DFT results

According to r2SCAN+U, AgVF7 (Imma) has a theoretical density of 3.44 g/cc. According to r2SCAN+U, CoCd$_{2}$O$_{4}$ (Fd-3m) has a volume of 12.7 Å3/atom. At the HSE06+D3 level, PtPdBr$_{4}$ (R3m) shows a calculated smallest valence-to-conduction band separation at the same k-point of 2.36 eV, a calculated E$_{g}$^SOC of 2.06 eV, a theoretical density of 6.63 g/cc and an energy relative to competing phases of 21 meV/atom. At the r2SCAN+rVV10 level, VAgRb$_{2}$Se$_{4}$ (Fddd) shows a theoretical density of 4.43 g/cc, an energy relative to competing phases of 25 meV/atom and an E$_{coh}$ of 3.56 eV atom⁻¹. At the r²SCAN level, CuKH$_{2}$ (Immm) shows a theoretical density of 2.77 g/cc, an energy relative to competing phases of -31 meV/atom and an E$_{coh}$ of 2.55 eV atom⁻¹. According to LDA, Sn$_{8}$Ba$_{3}$ (P-3m1) has a volume of 34.9 Å3/atom. At the r2SCAN+U level, ZnEuSbH (P4/nmm) shows an E(trivalent) − E(divalent) of 1.33 eV per ion and a volume contraction on going from the divalent to the trivalent state of 7.1 %. According to DD-r2SCANH with spin-orbit coupling, Zn2PtO4 (Imma) has an offset of the lowest direct gap above the band gap computed with DD-r²SCANH of 0.39 eV. According to DD-r2SCANH with spin-orbit coupling, Li$_{3}$NaTeO$_{5}$ (P-1) has a calculated band-gap energy of 6.58 eV. According to PBE, Co$_{2}$HgS$_{4}$ (Fd-3m) has a formation enthalpy of -0.34 eV atom⁻¹. According to PBE, elpasolite NaCs$_{2}$SbCl$_{6}$ has a volume of 32.9 Å3/atom. According to r2SCAN+U+rVV10, Mn$_{3}$CuCl$_{8}$ (C2/m) has a magnetic moment of 1.17 μ_B/atom. According to HSE06, MgPb$_{2}$F$_{6}$ (I4/mmm) has a formation enthalpy of -2.80 eV atom⁻¹. According to r²SCAN, Nb$_{3}$MnO$_{6}$ (Immm) has a theoretical density of 6.05 g/cc, an E$_{coh}$ of 6.48 eV atom⁻¹ and a density of states at the Fermi energy of 0.21 per eV per atom. At the r²SCAN level, Ni$_{5}$Ag$_{6}$O$_{8}$ (P2/m) (remark: the magnetic order is undecided) shows a highest magnetic moment on any atom of 1.55 μB, a net magnetization of 0.08 T, an absolute spin polarisation at the Fermi level of 53 % and an energy by which FM order is favored over the best competing order of -74 meV per magnetic atom. According to HSE06, lithium orthoborate (R3m) has a calculated band-gap energy of 6.80 eV. According to r²SCAN, BiPbCs (Pc) has a theoretical density of 6.86 g/cc, an energy relative to competing phases of -46 meV/atom and an E$_{coh}$ of 2.35 eV atom⁻¹. According to r2SCAN+rVV10, Rb2PdSe3S3 (Pm) has a formation enthalpy of -0.63 eV atom⁻¹. At the r2SCAN+rVV10 level, Sr2C3ON4(CO3) (P1) shows an energy relative to competing phases of 55 meV/atom. At the r²SCAN level, CuGdSb$_{2}$ (P4/nmm) shows a magnetic moment of 0.00 μ_B/atom. At the r2SCAN+U level, MnBr2 (R3m) shows a formation enthalpy of -1.20 eV atom⁻¹. As measured, MnBr2 (P-3m1) has a formation enthalpy of -92 kcal/mol (298 K, from Mn(s) and liquid Br2, evaluated from literature data). At the r2SCAN+rVV10 level, Pm2S (P-3m1) shows a formation enthalpy of -1.52 eV atom⁻¹. According to PBE with spin-orbit coupling in second variation, Co4NiPt (P-6) has a magnetocrystalline anisotropy constant K (PBE) of 1.35 MJ/m³, a PBE magnetic anisotropy energy (MAE) per magnetic atom of 0.117 meV and a m$_{orb}$ of the most magnetic atom (PBE) of 0.077 μB. At the r2SCAN+rVV10 level, AuAgSr$_{2}$P$_{2}$ (Pmma) shows a magnetic moment of 0.00 μ_B/atom. According to r2SCAN+U, sodium hexafluorocobaltate(III) (P2$_{1}$/c) (remark: the magnetic order is undecided) has a highest magnetic moment on any atom of 3.15 μB, a net magnetization of 0.00 T and an energy by which FM order is favored over the best competing order of 0.0 meV per magnetic atom. According to r2SCAN+rVV10, Pb2CdO2Cl2 (C2/m) has a theoretical density of 6.99 g/cc, an energy relative to competing phases of -33 meV/atom and an E$_{coh}$ of 3.70 eV atom⁻¹. At the r²SCAN level, Ga$_{12}$NiY$_{4}$ (Im-3m) shows a volume of 18.2 Å3/atom. At the r²SCAN level, Nb$_{2}$F$_{9}$ (P1) (remark: the magnetic order is undecided) shows a highest magnetic moment on any atom of 0.41 μB, a net magnetization of 0.07 T and an energy by which FM order is favored over the best competing order of 0.0 meV per magnetic atom. At the HSE06 level, potassium tetrachloroplatinate (P4/mmm) shows a calculated band-gap energy of 3.37 eV. According to HSE06, FeVO$_{4}$H (Cc) has a magnetic moment of 0.00 μ_B/atom. According to r²SCAN, Sm2Cu2Cd (P4/mbm) has a theoretical density of 8.17 g/cc, an energy relative to competing phases of 11 meV/atom and a density of states at the Fermi energy of 0.90 per eV per atom. At the r²SCAN level, magnesium metavanadate (I4/mmm) shows a volume of 27.5 Å3/atom. In experiments on MgV2O6 (C2/m), the volume is 11.28 Å³/atom (diffraction).